First-principles data

According to r²SCAN with independent particles and HSE06's gap, at long wavelengths, HgCdTi2O6 (space group Pmn21) has a long-wavelength birefringence in the independent-particle approximation of 0.005 and an index of refraction n(λ → ∞) at the independent-particle level of 2.44. According to r2SCAN meta-GGA, cubic Li₂PtGe (lithium platinum germanide) (space group F4̄3m, No. 216) has a ⟨σ_abs⟩/V over the 700–1350 nm band for a small sphere in H₂O of 1.9 μm² per μm³ and a ⟨σ_abs⟩/V over the 400–700 nm band for a small sphere in H₂O of 46.9 μm² per μm³. According to HSE06 hybrid DFT, trigonal In₂PSBr (space group P3m1, No. 156) has a calculated smallest valence-to-conduction band separation at the same k-point of 1.24 eV. At the r2SCAN meta-GGA level, rhombohedral mercuric bromide (HgBr₂) (space group R3̄m, No. 166) shows a ρ_calc of 5.90 g/cm3, an energy above the lowest-energy combination of other phases of 28 meV per atom and an energy of cohesion of 1.58 eV atom⁻¹. Experiment gives HgBr2 (Cmc21) a cohesive energy of 109.1 kcal/mol (298 K). Experiment gives HgBr2 (rhombic, Cmc21) a density of 6.109 g/cm³ (298 K). At the r²SCAN+rVV10 level, tetragonal Cs₂NiI₆ (cesium nickel iodide) (space group I4/mmm, No. 139) shows a frequency of the softest optical mode at the Brillouin-zone center of -52 1/cm and an ω_max(Γ) with LO–TO splitting of 247 1/cm. According to r²SCAN+rVV10 with independent particles and r²SCAN+rVV10's gap, Cd2P2Se6 (space group R-3) has a high-frequency dielectric constant ε∞ in the independent-particle approximation of 7.92 and a variation of the optical absorption onset with polarisation of 0.37 eV. According to r²SCAN+rVV10, tetragonal tin diselenide (SnSe₂) (space group I4̄2d, No. 122) has a mean atomic volume of 30.5 Å^3/atom. Experiment gives SnSe2 (P-3m1) a volume of 25.73 Å³/atom (diffraction). According to DFT (PBEsol), HfMo8Ga (space group R-3m) (compare: mixture) has a DFT energy gap at the PBEsol level of 0.00 eV. According to r²SCAN, of the electrons alone, orthorhombic LiCuS (lithium copper sulfide) (space group Cmcm, No. 63) has a refractive index of 2.677. According to r²SCAN+rVV10, tetragonal KAlTe₂ (potassium aluminum telluride) (space group I4/mcm, No. 140) has an energy above the lowest-energy combination of other phases of -84 meV per atom. According to r²SCAN+D4, Ga3AsSe2 (space group P3m1) has a calculated energy gap of 0.74 eV. According to r²SCAN+D4, Li6GaAs3 (space group R-3c) has a ρ_calc of 3.08 g/cm3. At the the Bethe-Salpeter equation (on r²SCAN's bands) level, cubic TiSnF₆ (titanium tin fluoride) (space group Fm3̄m, No. 225) shows a lowest singlet exciton binding energy from the Bethe–Salpeter equation of 1.187 eV and an E(S1) − E(T1) of 103.2 meV. At the HSE06 hybrid DFT level, rhombohedral MgB₂H₆ (space group R3̄, No. 148) shows a calculated energy gap of 5.52 eV. At the r²SCAN+rVV10 level, orthorhombic Cs₂TiO₂F₂ (space group Fmm2, No. 42) shows a formation energy per atom of -3.08 eV atom⁻¹. At the r2SCAN meta-GGA level, cubic intermetallic Cu₄Zn₃Ga (space group Im3̄m, No. 229) shows a mean atomic volume of 12.6 Å^3/atom.